Simulation summary

hybrid DFT (HSE06) predicts that monoclinic Ti6CdLi2C3 in Cm, #8 has a total magnetic moment per atom of 0.11 Bohr magnetons per atom. PET-OMAD-S (machine-learned potential) predicts that tetragonal Hg2PbMgS4 in I-42m, #121 has a mean atomic volume of 26.5 Å³ per atom. r2SCANh predicts that tetragonal Ca2K2PAs in P4mm, #99 has a calculated smallest direct gap of 2.583 eV. r2SCAN+rVV10 predicts that 2H-molybdenum ditelluride (under uniaxial strain of -1% in the [11-20] direction) (remark: doubtful: the differences between the cells may be largely numerical noise or rounding) has a phonon thermal conductivity along the c-axis at 300 K of 2.351 W/mK. In experiments on unstrained MoTe2 (P63/mmc), the thermal conductivity is 2.5 W/(m K) (single crystal, along c, 300 K, TDTR). DFT (r2SCAN) gives CsCl-type CoTi ([001], [110] shear strain component = +6.75%) a frequency of the lowest Γ-point optical mode (negative values denote imaginary frequencies) of 225.2 1/cm. hybrid DFT (HSE06) gives NbW2B6 in R-3m (remark: doubtful: the cell and its end members may not have kept one structure) a formation energy referenced to the P6/mmm phases of NbB2 and WB2 of -26.76 meV/atom. DFT (PBEsol) gives trigonal Co2NiGe2 in P3m1, #156 a mean atomic volume of 12.5 Å³ per atom. DFT (r2SCAN) predicts that 1T-ZrTe2 in P-3m1 (+1% uniaxial strain along [11-20]) has a near-Fermi-level density of states (DOS, window half-width ≈ 0.2 eV) of 0.209 states/eV per atom and a mean Fermi velocity ⟨vF⟩ of 3.822 10⁵ m/s.